| crystal | space group | case | theory | remark | result | experimental value |
|---|---|---|---|---|---|---|
| monoclinic Ni4AgCuIn2 | Pm | - | PET-OMat-S (machine-learned potential) | - | bulk modulus B 131 GPa | - |
| Ge | Ia-3 | - | r2SCAN | doubtful: it includes the strain energy of another functional's geometry | ΔE relative to the 2H diamond structure 145.5 meV/atom | - |
| tetragonal WTeO6 | P4/mmm | - | LDA | doubtful | directional harmonic mean hole mass ⟨1/mh*⟩⁻¹ 1.423 m0 | - |
| monoclinic HfTiV2O8 | P2 | biaxial ε∥ = +1.6%, (001) plane | PBE | doubtful | strain energy 4.390 meV/atom | - |
| GeSi9 | Cm | at 6 GPa | LDA | - | directional harmonic mean hole mass ⟨1/mh*⟩⁻¹ 0.215 m0 | - |
| monoclinic HfWZr2Si4 | Pm | under uniaxial strain of -3% in the [010] direction | PBEsol | - | cell parameter a 5.170 Å; b lattice parameter 3.654 Å; unit-cell edge length c 6.793 Å; density 8.505 g cm⁻³; average nearest-neighbor distance 2.520 Å; distance from hafnium to the closest atom in its first coordination shell 2.678 Å | - |
| SiGe | P21/m | -1% biaxial strain in the (001) plane | Tersoff (force field) | without LO-TO splitting | maximum zone-center phonon frequency (no LO-TO splitting) 524 1/cm | Si0.5Ge0.5 (diamond-type random alloy, Fd-3m): highest zone-centre phonon 490 cm⁻¹ (film, 300 K, Raman scattering) |
| cubic Pt3Zn7 | Im-3m | - | PET-OMAD-S (machine-learned potential) | - | bulk modulus B 92 GPa | - |
| orthorhombic WReSe3Te | Imm2 | - | r2SCAN+rVV10 | doubtful | D(E) averaged from about 0.4 eV below to about 0.4 eV above EF 0.305 states/eV per atom; spin polarisation of the electronic states near the Fermi level 59.04 % | - |
| tetragonal HfO2 | P42/nmc | under 2 GPa | PET-MAD-S 1.6 (machine-learned potential) | without LO-TO splitting | maximum zone-center phonon frequency (no LO-TO splitting) 690 1/cm | HfO2 (P21/c) at ambient pressure: highest zone-centre phonon 773 cm⁻¹ (Raman scattering) |
| monoclinic PtNi7Si8 | Cm | - | rev-vdW-DF2 | - | D(E) averaged from about 0.4 eV below to about 0.4 eV above EF 0.290 states/eV per atom | - |
| hexagonal TaV3C4 | P-6m2 | constrained to the TaNb3C4 lattice | WC | - | D(E) averaged from about 0.2 eV below to about 0.2 eV above EF 0.751 states/eV per atom | - |
| orthorhombic PbCdSSe | Pmm2 | - | PBE | - | density 6.508 g cm⁻³; average nearest-neighbor distance 2.742 Å; cell parameter a 4.322 Å; b lattice parameter 5.747 Å; unit-cell edge length c 4.424 Å; average nearest-neighbor distance at the 6-coordinate Cd site 3.082 Å | - |
| Ti3MoAl8 | Amm2 | -0.75% uniaxial strain along [100] | PBEsol | - | volume per atom 15.3 Å^3/atom | - |
| monoclinic Ti3Ni3Al2 | Pm | biaxial ε∥ = -1%, (001) plane | r2SCAN+rVV10 | - | computed energy gap 0.00 eV | - |
| orthorhombic Ti2CSi | Pmm2 | - | MACE-MPA-0 (machine-learned potential) | - | volume per atom 13.4 Å^3/atom | - |
| MnSnO3 | R3c | +1% biaxial strain in the (0001) plane | PBEsol | - | strain energy 2.173 meV/atom; mean in-plane normal stress in the tension-positive convention 2.990 GPa | - |
| tetragonal BaAl2HfO6 | P4/mmm | - | PBEsol | - | directional harmonic mean hole mass ⟨1/mh*⟩⁻¹ 2.137 m0 | - |
| monoclinic InGaAlAs3 | Cm | - | PET-OMAD-S+D3(BJ) (machine-learned potential) | - | volume per atom 23.7 Å^3/atom | - |
| rhombohedral InBNP | R3m | - | PBE+D3 | - | formation enthalpy -0.21 eV atom⁻¹ | - |
| rhombohedral MnInO3 | R3m | - | CHGNet 0.3.0 (machine-learned potential) | not the ground state | Voigt–Reuss–Hill shear modulus 44.68 GPa; Young's modulus (Voigt–Reuss–Hill average) 120.9 GPa; elastic tensor component C11 196.4 GPa; elastic tensor component C12 128.1 GPa; elastic tensor component C13 96.14 GPa; elastic tensor component C33 199.0 GPa | - |
| MgC12 | - | ultrathin sheet, constrained to the CdC12 lattice | PET-OMat-S (machine-learned potential) | without LO-TO splitting | maximum zone-center phonon frequency (no LO-TO splitting) 1543 1/cm | - |
| tetragonal NiSn3P4 | I-42m | - | MACE-MPA-0 (machine-learned potential) | without LO-TO splitting | maximum zone-center phonon frequency (no LO-TO splitting) 319 1/cm | - |
| monoclinic ZrGeSi4N8 | Pm | biaxial ε∥ = -1.2%, (001) plane | PBE | - | d_max from N to its first coordination shell 1.890 Å; strain perpendicular to the (001) plane 0.889 % | - |
| monoclinic ordered Hf0.5Ti0.5O2 | C2/m | +3% [010] uniaxial strain, lateral dimensions fixed | PBEsol | - | applied uniaxial stress (σ > 0 for tension) 8.449 GPa | - |
| rhombohedral CoFe | R-3m | - | PBEsol | - | density 8.817 g cm⁻³; average nearest-neighbor distance 2.474 Å; cell parameter a 2.489 Å; unit-cell edge length c 12.08 Å; minimum Co–neighbor distance d_min 2.474 Å | CoFe (phase not stated): density 8031 kg/m³ |
| orthorhombic ordered YMg1.5Zn2.5 | Amm2 | - | optB88-vdW | - | D(E) averaged from about 0.2 eV below to about 0.2 eV above EF 0.557 states/eV per atom | - |
| rhombohedral Se | R-3 | - | GW (G₀W₀@PBE) | - | computed lowest direct bandgap 2.197 eV | Se (P3221): smallest direct gap 1.95 eV (at an unstated temperature) |
| Pb3SnNb2O9 | P4/mmm | - | MACE-MPA-0 (machine-learned potential) | - | lowest zone-center optical phonon frequency (negative if imaginary) -66.13 1/cm | - |
| GeTe | - | sheet | SevenNet-0 (machine-learned potential) | without LO-TO splitting | maximum zone-center phonon frequency (no LO-TO splitting) 145 1/cm | - |
| tetragonal SnZn2S3 | I4/mmm | - | PBE | - | density 4.894 g cm⁻³; average nearest-neighbor distance 2.527 Å; cell parameter a 3.859 Å; unit-cell edge length c 15.76 Å; average nearest-neighbor distance at the 6-coordinate Zn site 2.675 Å | - |
| monoclinic InGa2AlAs4 | Cm | - | PBEsol | - | volume per atom 24.1 Å^3/atom | - |